Computed values

CsSc4S6 (P21/m) | r²SCAN | volume 25.0 Å3/atom
ordered Ga0.5Al0.5N (Pmc21), (130) facet | r²SCAN | surface energy σ 2.19 J/m2
GaO (Pbca) | r²SCAN | shear elastic modulus 49 GPa | Young's modulus 123 GPa
BeF4LuO4PZn (I-4m2) | HSE | theoretical E_g^dir 6.36 eV
S6Ta2W (C2/m), (001) facet | r²SCAN | surface energy σ 0.05 J/m2
CuGeO3 (C2/m) | r2SCAN+U+rVV10 | volume 11.3 Å3/atom [expt.: CuGeO3 (Pmma): volume 11.98 Å³/atom (diffraction)]
LiLa2RuO6 (P21/c) | HSE | ΔE_f -2.55 eV/atom
Cr5MoO24Sc4 (Cmm2) | HSE | theoretical band-gap energy (incl. SOC) 3.18 eV
Ag2BiCu4O8 (Cmmm) | r²SCAN | shear elastic modulus 19 GPa | Young's modulus 54 GPa
Al2MgTe4 (I-4), (100) facet, against: water | band alignment in G0W0 (on r2SCAN's bands) (remark: about 0.4 eV less on a face of like energy) | ionization energy (G0W0) 7.39 eV | depth of the G0W0 quasiparticle conduction band edge below the vacuum level 3.85 eV | O₂/H₂O redox energy at pH 7 relative to the G0W0 quasiparticle VBM 2.14 eV
TaSiS (P4/nmm) | r²SCAN | bulk elastic modulus 58 GPa
AlB6Ti2 (P6/mmm) | r²SCAN | shear elastic modulus 191 GPa | Young's modulus 450 GPa